DFT results

- ordered Al₀.₂₅Ga₀.₇₅S₀.₇₅Se₀.₂₅ in Cm, monoclinic: GW (G₀W₀@PBEsol) theoretical band gap 2.00 eV
- germanium telluride in P3m1, trigonal, sheet, 3 ML: HSE06 theoretical band gap 0.66 eV [experiment: bulk GeTe (amorphous): optical gap = 0.7 eV (298 K, Tauc extrapolation, optical absorption)]
- PdTa₂ (110) in Fmmm, orthorhombic, 13.8 Å slab: PBEsol theoretical band gap 0.00 eV
- ordered Mg₀.₅Cd₀.₅Se₀.₅Te₀.₅ (112̄0) in R3m, rhombohedral, 8.8 Å slab: r2SCAN theoretical band gap 2.42 eV
- SnAg₂FCl₅ in I4mm, tetragonal: r2SCAN0 theoretical band gap 3.25 eV
- SnPd₂Sc in P6₃/mmc, hexagonal: HSE06 theoretical band gap 0.00 eV [experiment: SnPd2Sc (BiF3 type, Fm-3m): band gap = 0 eV (a metal, no gap)]
- sodium nickel oxide (010) in Pmmn, orthorhombic, 9.0 Å slab: r2SCAN+rVV10 theoretical band gap 0.26 eV
- GeSSe in Pmm2, orthorhombic: r2SCAN+rVV10 theoretical band gap 0.38 eV
- Sn₂NiAuBa in P4/nmm, tetragonal: SCAN+rVV10 theoretical band gap 0.00 eV
- IrBa₃O₇ in P4/mbm, tetragonal: HSE06 (remark: doubtful) theoretical band gap 0.25 eV
- Al₅Si (101̄0) in P6̄2m, hexagonal, 8.4 Å slab: HSE06 theoretical band gap 0.00 eV
- niobium ditelluride in P6̄m2, hexagonal, sheet, 2 ML: HSEsol theoretical band gap 0.00 eV [experiment: bulk NbTe2 (C2/m): band gap = 0 eV (a metal, no gap)]
- Ni₃Fe₇ (100) in C2/m, monoclinic, 18.8 Å slab: HSE06 theoretical band gap 0.00 eV
- ScRbO₂ (110) in I4̄2d, tetragonal, 4.2 Å slab: HSE06 theoretical band gap 3.70 eV
- ScInS2 in P63/mmc, (11-20) surface, 7.3 Å film: PBEsol theoretical band gap 1.27 eV
- Cu₂Mg₅Ca (010) in Immm, orthorhombic, 4.1 Å slab: HSE06 theoretical band gap 0.00 eV
- PdFr₂H₆ (110) in Fm3̄m, cubic, 9.6 Å slab: HSE06 theoretical band gap 4.27 eV
- α-ruthenium(III) iodide in R3̄, rhombohedral: r2SCAN+rVV10+SOC theoretical band gap 0.00 eV
- Ta₂FeInO₈ in Cm, monoclinic: LAK theoretical band gap 1.99 eV
- Al₄Cu₃Mn (110) in P4/mmm, tetragonal, 8.2 Å slab: PBEsol theoretical band gap 0.00 eV
- Ru5Co in R32: HSE06 theoretical band gap 0.00 eV
- AlNdH₆ in R3̄m, rhombohedral: HSE06 theoretical band gap 0.00 eV
- Ga₂Cu₂MgSr in P3̄m1, trigonal: HSE06 theoretical band gap 0.00 eV
- ordered In₀.₈Ga₀.₂As in I4̄m2, tetragonal: HISS theoretical band gap 0.75 eV [experiment: In0.8Ga0.2As (alloy, zinc blende, F-43m): band gap = 0.51 eV (film, 300 K, photoluminescence)]